Simulation summary

| Compound | Symmetry | System | Theory | Calculated bandgap [eV] | experiment |
|---|---|---|---|---|---|
| ScGaAl2N4 | P-42m | +1.6% biaxial strain in the (001) plane | DFT-PBEsol | 2.87 | - |
| Pt2Rh2LaSm | Imm2, No. 44 | ε_biax = +3% in the (001) plane, all other strains zero | DFT-PBE | 0.00 | - |
| TaNi3Cu3Ga | Pmmm | at 4 GPa | optB88-vdW | 0.00 | - |
| SiC | Imm2 | on the lattice of GeC | rev-vdW-DF2 | 0.00 | unstrained SiC (6H, P63mc): band gap = 3.02 eV |
| MgZn3O4 | Pm | - | HSE06@PBE | 3.11 | Mg0.25Zn0.75O (alloy, wurtzite, P63mc): band gap = 3.8 eV (film, 300 K, optical absorption) |
| HfZr3O8 | P-4m2, No. 115 | ε_biax = +2% in the (001) plane, all other strains zero | HSE06@PBE | 5.83 | - |
| NiIrCo2As2 | P-62m, No. 189 | under biaxial strain of -1% in the (0001) plane | DFT-PBE | 0.00 | - |
| beta-tin Si | I41/amd | -1% biaxial strain in the (001) plane | DFT-PBEsol | 0.00 | unstrained Si (adamantine, Fd-3m): band gap = 1.12 eV (300 K) |
| sodium lutetium sulfide | R-3m, No. 166 | - | HSE06@PBE | 3.36 | - |
| La2YLuO6 | P3m1 | +1.5% uniaxial strain along [11-20], other dimensions held | DFT-PBE | 3.44 | - |
| TlMo3Te3 | P63/m, No. 176 | -2.4% strain along the [0001] axis, no transverse cell relaxation | DFT-PBE | 0.00 | - |
| Tl3PBr6 | Fm-3m, No. 225 | - | PBE0@PBE | 1.77 | - |
| zinc(II) selenide | - | - | hybrid DFT (HSE06) | 2.10 | band gap = 2.7 eV (bulk) |
| titanium monocarbide | P63/mmc, No. 194 | under biaxial strain of +1% in the (10-10) plane | DFT-PBEsol | 0.00 | - |
| Cr3InO4Cl4 | - | isolated sheet | hybrid DFT (HSE06) | 3.65 | - |
| yttrium orthoaluminate | R-3, No. 148 | - | HSE06@PBE | 6.64 | - |
| SnHfPb2O6 | Fm-3m, No. 225 | - | DFT (LDA) | 2.49 | - |
| Ni4GeSn | P-6m2, No. 187 | pressure: 2.5 GPa | DFT (r2SCAN) | 0.00 | - |
| manganese dibromide | C2/m, No. 12 | under biaxial strain of +0.8% in the (001) plane | HSEsol | 4.32 | MnBr2 (P-3m1): band gap = 4.4 eV (film, 1 layer, 1.7 K, scanning tunnelling spectroscopy) |
| Mg5In | R32 | on the lattice of Mg5Au | DFT-PBEsol | 0.00 | - |
| TiSSe | P3m1, No. 156 | keeping the SnSSe lattice | vdW-DF2 | 0.17 | - |
| Al4Ga2PAs5 | Cm, No. 8 | - | HSE06@PBE | 1.82 | - |
| Al2Cd4AgIr | R3m, No. 160 | pressure: 20 GPa | LAK | 0.00 | - |
| B4N3Sb | Amm2, No. 38 | - | hybrid DFT (HSE06) | 0.00 | - |
| AlCoZr6Sb | P-62m, No. 189 | - | DFT-PBE | 0.00 | - |
| Al2ScYN4 | R-3m, No. 166 | - | rVV10 | 0.34 | - |
| Al10NbW | P312, No. 149 | under uniaxial strain of -3% in the [0001] direction | rev-vdW-DF2 | 0.00 | - |
| BiFePb2O6 | P4/mmm, No. 123 | keeping the Pb2FeNbO6 lattice | RPBE | 0.00 | - |
| HfGe2SiO8 | Pmmm, No. 47 | under uniaxial strain of +0.5% in the [001] direction | DFT-PBEsol | 1.52 | - |
| 2H-CuAlO2 | P63/mmc | +1% biaxial strain in the (0001) plane | hybrid DFT (HSE06) | 3.51 | - |
| Al5CuSe8 | F-43m, No. 216 | - | optB88-vdW | 0.52 | - |
| PbHf2SiO8 | P3m1 | - | DFT (r2SCAN) | 1.72 | - |